Simulation summary

According to GGA-PBEsol, Sr2RuTaO6 (P4/mmm) (+2.25% [110] uniaxial strain) has a volume per atom of 12.6 Å^3/atom.
According to MEAM (force field), Cu (Fm-3m) (+1.6% biaxial strain in the (001) plane) has a volume per atom of 11.9 Å^3/atom. As measured, unstrained Cu (Fm-3m) has a volume of 11.81 Å³/atom (diffraction).
According to GFN1-xTB (tight binding), InGa2N3 (C222) has a volume per atom of 14.1 Å^3/atom.
At the rev-vdW-DF2 level, MnNiP2S6 (C2) (-1.2% equibiaxial strain in (001)) shows a volume per atom of 18.6 Å^3/atom.
According to PET-MAD-S 1.6 (machine-learned potential), B20 CoSi (P213) has a volume per atom of 10.5 Å^3/atom.
At the GGA-PBE level, CeNO4 (Cmcm) (-1.5% [100] uniaxial strain) shows a volume per atom of 16.9 Å^3/atom.
At the optB88-vdW level, ordered NiAs0.5Sb0.5 (P-6m2) (at a pressure of 4 GPa) shows a volume per atom of 16.1 Å^3/atom.
According to GGA-PBE, Au4C3 (R-3m) has a volume per atom of 14.9 Å^3/atom.
According to SevenNet-l3i5 (machine-learned potential), MgHgTe10 (C2/m) has a volume per atom of 34.9 Å^3/atom.
According to r²SCAN, ordered Zr0.25Ti0.75O2 (Cm) (at a pressure of 10 GPa) has a volume per atom of 12.0 Å^3/atom.
According to GGA-PBEsol, In2MnSnTe4 (I-42m) (+0.8% equibiaxial strain in (001)) has a volume per atom of 29.4 Å^3/atom.
According to r²SCAN, Sc4Al3N7 (R-3m) (+2% equibiaxial strain in (0001)) has a volume per atom of 10.4 Å^3/atom.